La2Zr2Se7 in Fd-3m
functional: DFT-HSE06
computed minimum direct band gap: 1.701 eV

Al3Rh2 in P-3m1
functional: LAK
atomic volume: 16 Å³ per atom

Rh2MnGa in P4/mmm
functional: WC
D(E) averaged from about 0.2 eV below to about 0.2 eV above EF: 0.485 states/eV per atom
spin polarization near EF: 65.71 %
largest atomic spin magnetic moment: 3.350 μB
E_MAE (easy axis > 0): 0.054 meV/atom
E_MCA/V (easy axis positive): 0.653 MJ/m³
orbital magnetic moment of the most magnetic element: 0.038 μB

geikielite (TiMgO3) in R-3, uniaxial [0001] strain of -3%
functional: DFT-HSE06
unit cell dimension a: 5.071 Å
cell length c: 13.45 Å
crystal density: 3.997 g cm⁻³
mean nearest-neighbour (NN) spacing: 1.896 Å
shortest bond length from Ti to its first coordination sphere: 1.862 Å
largest Ti–ligand distance in the first coordination shell: 2.073 Å
experiment: unstrained TiMgO3 (geikielite, R-3): a = 5.054, c = 13.905 Å (powder, 298 K, after cooling from 890 C, X-ray diffraction); unstrained TiMgO3 (rhombohedral, R-3): density = 3.84 g/cm³

PbNi4La in Cmmm
functional: RPA@r2SCAN
remark: doubtful: it includes the strain energy of another functional's geometry
E_f: -0.2 eV/atom

C3H5I5NNb in Pna2_1
functional: r2SCAN+D3(BJ)
remark: without LO-TO splitting
highest optical phonon frequency at Γ: 3131 cm-1

BiTi2 in I4/mmm, under 8 GPa
functional: DFT-r2SCAN
computed Eg: 0.0 eV

PdFe in C2/m
functional: DFT-PBEsol
atomic volume: 13 Å³ per atom

Al6Ba5 in P-6m2
functional: DFT-r2SCAN
E_f: -0.3 eV/atom

PtCo2W in P4/mmm
functional: SevenNet-0 (machine-learned potential)
compression modulus: 282 GPa

BaAuSeF in P4/nmm, on the lattice of BaAgSeF
functional: DFT-HSE06
average electron effective mass: 0.32 m_0

AlNb2 in I4/mmm
functional: DFT-PBEsol
atomic volume: 17 Å³ per atom

Cu in R-3m
functional: r2SCAN+rVV10
computed Eg: 0.0 eV
experiment: Cu (Fm-3m): band gap = 0 eV (a metal, no gap)

Bi3CuO6 in P2/m
functional: PBEsol+U
remark: doubtful
hole effective mass mh* harmonically averaged over directions: 2.094 m_0

B3P2As in Pmm2
functional: evGW@r2SCAN
computed Eg: 2.0 eV

C8H14O4 in P1, (010)-plane biaxial strain: +1%
functional: MACE-MPA-0+D3(BJ) (machine-learned potential)
remark: doubtful: it relaxed to a cell whose proportions differ from the given one's by over 8%
atomic volume: 9 Å³ per atom
experiment: unstrained C8H14O4 (P1): volume = 8.53 Å³/atom (296 K, diffraction)

Bi2Pb2O7 in Fd-3m
functional: DFT-PBEsol
average electron effective mass: 2.42 m_0

BaAu2Si in P63/mmc, on the lattice of BaNi2Si
functional: MACE-MPA-0 (machine-learned potential)
compression modulus: 168 GPa

C2H8ClNOPb in P-1
functional: r2SCAN+D3(BJ)
remark: doubtful
lattice parameter b: 5.833 Å

GaPd2 in C2/m
functional: PET-OMat-S (machine-learned potential)
frequency of the lowest Γ-point optical mode (negative values denote imaginary frequencies): 40.59 cm-1

ZnMnBa2O2SeS in P3m1, using the Sr2MnZnO2SeS cell parameters
functional: DFT-HSE06
computed Eg: 2.2 eV

Mn2SrTe3 in P-3m1
functional: DFT-HSE06
remark: not the ground state
computed Eg: 1.1 eV

VAg3Te4 in P-43m
functional: r2SCAN+SOC
atomic volume: 33 Å³ per atom

In3Ir2Co in P-3m1
functional: DFT-r2SCAN
remark: doubtful
frequency of the lowest Γ-point optical mode (negative values denote imaginary frequencies): 80.19 cm-1

MnLi5Na3O6 in Cmc2_1
functional: PBE+U
E_f: -1.9 eV/atom

MoU2 in I4/mmm
functional: PBEsol+D3(BJ)-ATM+SOC
E_f: 0.1 eV/atom

VTi2HfO8 in C222
functional: DFT-PBEsol
net magnetic moment μ: 0.1 Bohr magnetons per atom

ReB3 in R-3m
functional: TM
atomic volume: 9 Å³ per atom

RbKAuAs in P21/m
functional: DFT-PBEsol
computed minimum direct band gap: 0.915 eV

In2Pd5 in Cccm
functional: DFT-r2SCAN
D(E) averaged from about 0.4 eV below to about 0.4 eV above EF: 0.336 states/eV per atom

Ba4AsTe3 in Pm-3m, using the Ba4AsSe3 cell parameters
functional: MS2
D(E) averaged from about 0.2 eV below to about 0.2 eV above EF: 0.539 states/eV per atom

cubic perovskite ZrBaO3
functional: TM
atomic volume: 15 Å³ per atom
experiment: volume = 14.73 Å³/atom (diffraction)